DFT results

Calculations on CuInAg (I4mm, no. 107) with LDA yield a computed band gap of 0.00 eV.
Calculations on KCrF3 (Pm-3m) (at 8 GPa) with LDA yield a computed band gap of 0.00 eV.
With SCAN, we obtain for TiPdPt2Si3Ge (Pm) a computed band gap of 0.00 eV.
With PBE+D2, we obtain for an isolated sheet of TiCrCl₆ a computed band gap of 0.20 eV.
Calculations on ordered MoS₀.₅SeTe₀.₅ (P3m1, no. 156) (under 6 GPa) with PBE0 yield a computed band gap of 1.24 eV.
Calculations on Li4CaMgSn2 (R-3m) with vdW-DF-cx yield a computed band gap of 0.00 eV.
With PBEsol, we obtain for PbNbO₃ (Pm3̄m, no. 221) (cell parameters taken from CaNbO₃) a computed band gap of 0.00 eV.
Calculations on RuCo₅ (P2/m, no. 10) (-1% strain applied along the [010] axis) with revPBE yield a computed band gap of 0.00 eV.
Calculations on quartz-type BPO₄ with WC yield a computed band gap of 7.25 eV.
With PBE0+D3(BJ), we obtain for Zn2InAl3O8 (Cm) a computed band gap of 4.58 eV.
With HSE06@PBE, we obtain for an isolated sheet of ordered W₀.₅Mo₀.₅Se₂ (+3% equibiaxial in-plane strain) a computed band gap of 1.83 eV.
Calculations on NbPtTe₄ (P2/m, no. 10) (under 3 GPa) with LDA yield a computed band gap of 0.00 eV.
Calculations on WMo3Te8 (Pmm2) (+0.8% biaxial strain in the (010) plane) with GW (G0W0 from PBE) (remark: doubtful: the step to a band edge, which was taken from another method's bands, may not hold here) yield a computed band gap of 0.94 eV.
Calculations on Pd₃Bi₂S₂ (C2/m, no. 12) (cell parameters taken from Ni₃Bi₂S₂) with PBE yield a computed band gap of 0.00 eV.
With GW (G0W0 from PBE), we obtain for CsRbFCl (P4mm, no. 99) (+1.5% strain applied along the [110] axis) a computed band gap of 7.59 eV.
Experiment gives AgSbSe2 (Fm-3m) a band gap of 0.58 eV (298 K). Calculations on AgSbSe2 (P3m1) with HSE06 yield a computed band gap of 0.73 eV.
When InN (P63mc) is measured, the band gap is 0.7 eV (300 K, direct). With PBEsol0, we obtain for wurtzite InN (P6₃mc, no. 186) a computed band gap of 1.14 eV.
With r2SCAN0, we obtain for GaAl2Sb3 (Cm) (Imm2 order) a computed band gap of 2.35 eV.
With HSE06@PBE, we obtain for In₂AlP₂Sb (I4̄m2, no. 119) (+1.5% biaxial strain parallel to (001)) a computed band gap of 0.87 eV.
With HSE06@PBE, we obtain for B3As2Sb (P3m1) (-1.6% uniaxial strain along [0001]) a computed band gap of 1.34 eV.
With PBE, we obtain for ZnCdTe2 (R3m) (+2.25% biaxial strain in the (0001) plane, other dimensions held) a computed band gap of 0.55 eV.
With LDA, we obtain for Ti₂HgC₂ (P4mm, no. 99) (+0.75% strain applied along the [110] axis) a computed band gap of 0.00 eV.
In the lab, AgCrSe2 (ordered layered phase, R3m) shows a band gap of 0.5 eV (single crystal, optical conductivity from reflectivity). Calculations on AgCrSe₂ (R3m, no. 160) (spins antiparallel between neighbouring (101̄0) planes) with HSE03 yield a computed band gap of 0.73 eV.
When InP (P63mc) is measured, the band gap is 1.42 eV (nanostructure, 300 K, photoluminescence). Calculations on wurtzite InP with GW (G0W0 from LDA) yield a computed band gap of 1.02 eV.
With HSE06@PBE, we obtain for Sn₃SiGe₅C₉ (P31m, no. 157) (-1% biaxial strain parallel to (0001)) a computed band gap of 1.90 eV.
Calculations on ordered Ge₀.₇₅Si₀.₂₅ (P4̄m2, no. 115) with HSEsol yield a computed band gap of 0.71 eV.
In the lab, unstrained Li3N (P6/mmm) shows a band gap of 2.2 eV (300 K). With GW (G0W0 from PBE), we obtain for Li3N (P6/mmm) (+3% biaxial strain in the (10-10) plane) a computed band gap of 1.58 eV.
With TPSS, we obtain for Sr₂TiRuO₆ (P4/mmm, no. 123) (under 4.5 GPa) a computed band gap of 0.00 eV.
As measured, unstrained Mn3Ga (tetragonal DO22, I4/mmm) has a band gap of 0 eV (a metal, no gap). Calculations on cubic Mn₃Ga (Fm3̄m, no. 225) (+3% strain applied along the [110] axis) with PBEsol yield a computed band gap of 0.00 eV.
Calculations on ZnAsS (Pnma, no. 62) with LDA yield a computed band gap of 0.00 eV.
With r2SCAN, we obtain for Ba₂TiSnO₆ (P4/mmm, no. 123) a computed band gap of 2.22 eV.
With PBE+D3(BJ), we obtain for AlB3N4 (P-6m2) (at 0.5 GPa) a computed band gap of 2.29 eV.